Q: What does r2SCAN+U give for orthorhombic potassium iron oxide (KFeO$_2$) (Pna2$_1$)?
A: The B$_0$ is 57 GPa.

Task: estimate the r2SCAN+U result for Fe3GaVO8 (Cm).
Answer: B$_0$ 165 GPa

Task: estimate the r2SCAN+U result for trigonal chromium molybdenum oxide (Cr$_2$Mo$_4$O$_9$) (P$\bar{3}$).
Answer: B$_0$ 206 GPa

Q: What does r2SCAN give for tetragonal Mn-Sn compound MnSn$_2$ (I4/mcm)?
A: The B$_0$ is 56 GPa.

Task: estimate the r2SCAN result for rhombohedral V$_9$Cr$_3$Cu$_3$Ga$_4$SiC$_4$ (R3) (no spin).
Answer: B$_0$ 221 GPa

Task: estimate the r2SCAN result for ZrPt (Cmcm).
Answer: B$_0$ 178 GPa

Task: estimate the r2SCAN result for hexagonal Ti-Cu-Al compound Ti$_2$Cu$_3$Al (P6$_3$/mmc).
Answer: B$_0$ 140 GPa

Task: estimate the r2SCAN result for monoclinic yttrium titanium oxide (Y$_2$Ti$_2$O$_7$) (C2/m).
Answer: B$_0$ 128 GPa
Measurements on Y2Ti2O7 (Fd-3m) find a bulk modulus of 204 GPa (high-pressure X-ray diffraction).

Task: estimate the r2SCAN+rVV10 result for trigonal Sc$_6$Zr$_3$Ru$_4$Cd$_2$Zn$_3$ (P$\bar{3}$m1).
Answer: B$_0$ 115 GPa

Task: estimate the r2SCAN result for orthorhombic lutetium scandium vanadium germanide (LuSc$_2$V$_3$Ge$_3$) (Immm).
Answer: B$_0$ 96 GPa

Task: estimate the r2SCAN result for monoclinic vanadium iron carbide (V$_2$Fe$_2$C$_3$) (C2/m).
Answer: B$_0$ 214 GPa

Task: estimate the r2SCAN+U result for orthorhombic lanthanum chromium oxide (La$_5$Cr$_5$O$_{14}$) (Pmc2$_1$).
Answer: B$_0$ 174 GPa